When the gas-phase dissociative electron attachment e⁻ + Mg(NMe2)(OH) → Mg(OH)⁻ + NMe2 is calculated with ωB97M-V//ωB97X-D3(BJ) (remark: not checked against measurements), the thermochemical threshold energy at 0 K is 1.71 eV.
When the elementary step CH3C(CH)O* + O* → CH3C(C)O* + OH* on Co(0001) is calculated with RPBE//rev-vdW-DF2 (remark: not checked against measurements), the reaction energy (each species adsorbed separately) is 0.36 eV.
When the IrSi(011) surface reaction cyclo[CCHCH2CHCHCHCHCH]* → cyclo[CCCH2CHCHCHCHCH]* + H* (silicon termination, unit cell with b < a < c) is calculated with rev-vdW-DF2 (remark: not checked against measurements), the reaction energy (each species adsorbed separately) is 0.11 eV.
When P42/nmc-phase ZrO2 with 6.25% Si cation substitution and uncompensated vacancies on 3.12% of the O sites (stress-free, one quasi-random Zr30Si2O62 cell) is calculated with r²SCAN (remark: the same calculation in r2SCAN+rVV10 missed its lab check), the energy relative to the polar Pca21 phase is -22.1 meV per formula unit.
We ran ωB97M-V//ωB97X-D3(BJ) on gas-phase bond cleavage in GeHF2⁻ yielding GeF2 + H⁻ (remark: not checked against measurements) and found that its dissociation energy at 0 K is 2.83 eV.
We ran PBEsol on HSE06 geometries on As on Si's site next to a vacancy of Si in 4H-SiC (P63mc) (4H polytype, charge -2, spin 1/2, on the quasi-cubic site of Si and the quasi-cubic site of Si, about C1 symmetry) and found that its net spin on all the As atoms is 0.00 electrons, its net spin on all the C atoms is 0.93 electrons and its net spin on all the Si atoms is 0.07 electrons.
In the lab, Pd2Ga (Pnma) shows a = 5.483, b = 4.056, c = 7.786 Å (295 K, diffraction, on the paper's own axes). We ran r²SCAN on Pd2Ga (Pnma, no. 62) (axes b < a < c) and found that its lattice constant a is 5.541 Å, its lattice constant b is 4.054 Å and its lattice constant c is 7.798 Å.
We ran GGA-PBEsol on interstitial cobalt (Co(i)) diffusion in wurtzite AlN (path: the lowest for long-range travel within one plane, charge +1) (remark: the supercell may bias an open shell's anisotropy; not checked against measurements) and found that its slope of the migration barrier with tensile biaxial strain in the (001) plane is -10 meV/%, its slope of the migration barrier with tensile strain under uniaxial stress along [100] (minimum over orientations) is -16 meV/% and its slope of the migration barrier with tensile strain under uniaxial stress along [100] (maximum over orientations) is 21 meV/%.
We ran harmonic transition-state theory on r²SCAN+rVV10//rev-vdW-DF2 on the surface step SiH4* + Cl* → SiH3* + HCl* on an Rh(111) slab carrying 6.0 preadsorbed Cl atoms per nm² (1.01 nm² cell) (remark: the same calculation in rev-vdW-DF2 missed its lab check on clean surfaces' barriers; a bond is so stretched that an adsorbate may be little more than its pieces; an adsorbed state may be short-lived; the slab's lower magnetic state isn't used) and found that its log10 of the backward rate constant in s⁻¹ (300 °C, per site at unit coverages) is 5.1.
We ran GGA-PBEsol on Zn/Zr co-doped rocksalt GaN with 12.5% Zn and 12.5% Zr on the cation sites (stress-free, one quasi-random Ga36Zn6Zr6N48 cell) (remark: the same calculation in HSE06 missed its lab check) and found that its calculated band gap (counting any defect levels) is 0.99 eV.
When the reaction Mo(CO)5* + H2 → Mo(CO)4(H2)* + CO on β-Si3N4(0001) with 6.0 OH and 6.0 NH per nm², carrying the product of Mo(CO)6 → Mo(CO)5* + CO (1.50 nm² cell, gas at 10 Pa) is calculated with transition-state theory on rev-vdW-DF2//r²SCAN+rVV10 (remark: not checked against measurements; the ligand could probably leave far faster unaided; the slab has a lower form), the log10 of the net rate per site in s⁻¹, ignoring competing reactions (150 °C) is -8.3, the log10 of the net rate per site in s⁻¹, ignoring competing reactions (250 °C) is -5.5, the log10 of the net rate per site in s⁻¹, ignoring competing reactions (350 °C) is -3.5 and the log10 of the net rate per site in s⁻¹, ignoring competing reactions (450 °C) is -2.1.
When the reaction HfCl4 → HfCl3* + Cl* (dissociative adsorption) on bare TiN(100) (1.16 nm² cell) is calculated with transition-state theory on RPBE//r²SCAN+rVV10 (remark: r2SCAN+rVV10 missed its lab check on barriers; its electronic state is in doubt), the log10 of the rate constant of crossing the barrier in s⁻¹ (from the adsorbed state, 100 °C) is -5.8, the log10 of the rate constant of crossing the barrier in s⁻¹ (from the adsorbed state, 200 °C) is -1.8, the log10 of the rate constant of crossing the barrier in s⁻¹ (from the adsorbed state, 300 °C) is 0.9 and the log10 of the rate constant of crossing the barrier in s⁻¹ (from the adsorbed state, 400 °C) is 2.8.
When Cl interstitial in amorphous In-Zn-O (In:Zn = 1:1) (at a site where it rests at charge -1 as a chloride ion, with Cl bonded to Zn at 2.56 Å, In at 2.62 Å, In at 2.80 Å, Fermi level at the conduction band minimum, against ½Cl2) is calculated with HSE (remark: a learned potential made the glass; not checked against measurements; one site in one model; includes a lasting rearrangement of the glass), the formation energy (charge -1) is -0.18 eV.
We ran DD-RSH-CAM on the point defect Cu(Mo) in 3R-MoS2 (R3m, no. 160) (remark: this method missed its lab check on levels) and found that its zero phonon line (electron capture at charge 0) is 1.13 eV, its relaxation energy (electron capture at charge 0) is 0.05 eV, its emission peak if radiative (electron capture at charge 0) is 1.09 eV and its emission width at 300 K (electron capture at charge 0) is 0.12 eV.
When a vacancy of Hf next to interstitial H in HfSiO4 (I41/amd) (charge -1, C1 symmetry, local vibrational mode: the highest of 3 found about its light atoms, mainly a stretch of O-H) is calculated with r²SCAN (remark: further local modes may be missing), the harmonic wavenumber is 3521 cm-1, the harmonic wavenumber (D in place of the defect's H) is 2568 cm-1 and the harmonic wavenumber (¹⁸O in place of ¹⁶O at an O 0.98 Å from the defect's H) is 3510 cm-1.
We ran ωB97M-V//ωB97X-D3(BJ) on the gas-phase dissociation HNO3⁻ (much stretched) → HONO + O⁻ (parent molecule: nitric acid) (remark: not checked against measurements) and found that its dissociation energy at 0 K is 2.47 eV.
We ran HSE06 on r²SCAN geometries on an H atom (no metal; nearest O at 2.12 and 2.59 Å) with the most spin in its sphere at interstitial H (charge 0; as unbonded H; nearest metals Ga at 2.2 Å, Ga at 2.9 Å, Ga at 3.0 Å, Ga at 3.1 Å and Ga at 3.1 Å) in amorphous In-Ga oxide (In:Ga = 1:5) (remark: a learned potential made the glass; this form is never the stable one in HSE06) and found that its isotropic ¹H hyperfine coupling is 1264 MHz, its principal ¹H hyperfine value (smallest in size) is 1259 MHz, its principal ¹H hyperfine value (middle in size) is 1264 MHz and its principal ¹H hyperfine value (largest in size) is 1269 MHz.
When the first transition state in the aqueous cleavage of the Ga-As bond of Ga(OH)2(H2O)-AsH2 (a cluster model of GaAs) by acid hydrolysis with H3O⁺ (2 further explicit waters, etchant at 1 mol/L, hydrolysis; at this point: 3 H transfers) is calculated with ωB97M-V/SMD//B3LYP-D4, the Ga-As Wiberg bond order (bond to the leaving group) is 0.83, the intrinsic atomic orbital charge on the central Ga is 1.17 e and the intrinsic atomic orbital charge on the leaving As is 0.14 e.
When GaMe3 adsorbed on bare Si(100), with buckled dimers (p(2×2)) (coverage 0.85 per nm², reacted: split into GaC2H6 (on Si) and CH3 (on Si), 1 Ga-C bond opened) is calculated with r²SCAN+rVV10 (remark: this method missed its lab check; other products may be lower), the reactive adsorption energy from the gas (negative if exothermic) is -2.91 eV.
We ran HSE on the point defect Ga(In) in bixbyite In2O3 (Ia-3, no. 206) (charge +1, spin 1/2, on the In site with 6 O at a mean 2.18 Å, about C1 symmetry, nucleus: In with 6 O at 2.11 to 2.26 Å, 4.81 Å from the atom with the most spin) and found that its quadrupole coupling eQVzz/h of ¹¹⁵In is -166 MHz, its field-gradient asymmetry η is 0.11, its net spin on the atom (in its Voronoi cell) is 0.000 electrons, its net s spin on the atom (in its PAW sphere) is -0.002 electrons and its net d spin on the atom (in its PAW sphere) is 0.002 electrons.
We ran ωB97M-V//ωB97X-D3(BJ) on the gas-phase dissociative electron attachment e⁻ + YH(NHMe)2 → YH(NHMe) + NHMe⁻ (remark: not checked against measurements) and found that its thermochemical threshold energy at 0 K is 3.58 eV.
When O in hcp Ru at the symmetric tilt grain boundary with boundary plane (20-21) and rotation axis [1-210] (one solute atom per 0.72 nm²) is calculated with r²SCAN (remark: only its sign was checked against measurements; the host has moments that may be an artifact), the Rice-Wang change in the work of separation per solute atom (negative if embrittling) (solute left where the cleavage finds it) is -2.92 eV and the change in the work of separation per area (solute left where the cleavage finds it) is -0.65 J/m².
We ran r²SCAN ΔSCF on a Ga atom (with a share of the trapped electrons; neighbours O at 1.89, 1.91 and 1.94 Å; nearest metal Zn at 2.93 Å; 2.48 Å from the defect) at interstitial H (charge -1; as a hydroxyl; nearest metals Ga at 2.5 Å, In at 2.5 Å, In at 2.6 Å, In at 2.7 Å and Zn at 2.8 Å) in amorphous In-Ga-Zn oxide (In:Ga:Zn = 1:1:4) (remark: not checked against measurements; a learned potential made the glass; it may ionize in a larger cell; metals trap two of the electrons, and in HSE06 such forms are almost never as stable as charge +1; includes a lasting rearrangement of the glass; without the cell's charged background, about 0.2 eV higher per unit of positive charge) and found that its core-level Ga 2p binding-energy shift (relative to its element's mean in the defect-free film) is -1.20 eV.
When the reaction Ru(CO)3(dmbd·H)* + H2 → RuH(CO)3(dmbd·H)* + H* (with that H on an atom that held the fragment) on methylated amorphous SiO2 (a model of SiOCH), with 2.8 Si-CH3 and 1.4 OH per nm², carrying the product of O-H* + Ru(dmbd)(CO)3 → O-Ru(CO)3(dmbd·H)* (1.45 nm² cell) is calculated with ωB97M-V//r²SCAN+rVV10 (remark: not checked against measurements; one patch of a glass that a learned potential made; the slab may have a lower form), the activation barrier (from the adsorbed state) is 1.32 eV, the transition-state energy (relative to the separated reactants) is 1.25 eV and the reaction energy (from the separated reactants to the adsorbed products) is 0.35 eV.